Computed values

When YAlO3 (yttrium monoaluminate) [Pmc2_1, no. 26] is calculated with vdW-DF-cx, the calculated minimum direct band gap is 4.458 eV. We ran SCAN0 on InGa3Sb3As [Pmm2] (+1.5% uniaxial strain along [100], other dimensions held) and found that its calculated minimum direct band gap is 0.173 eV. In experiments on unstrained Ag3PS4 (Pmn21), the optical gap is 2.43 eV (at room temperature, by diffuse reflectance). We ran DFT-HSE06 on Ag3PS4 (silver tetrathiophosphate) [P-43m, no. 215] (+1% isotropic strain within the (111) plane) and found that its calculated minimum direct band gap is 1.971 eV, its strain energy is 0.905 meV per atom and its ⟨σ∥⟩ (tension positive) is 0.650 GPa. When ordered In0.2Al0.8As0.4Sb0.6 [Cm, no. 8] (uniaxially strained by +2% along [010], zero transverse strain) is calculated with DFT-HSE06, the calculated minimum direct band gap is 1.529 eV, the strain energy is 3.694 meV per atom and the uniaxial stress σ (positive in tension) is 2.114 GPa.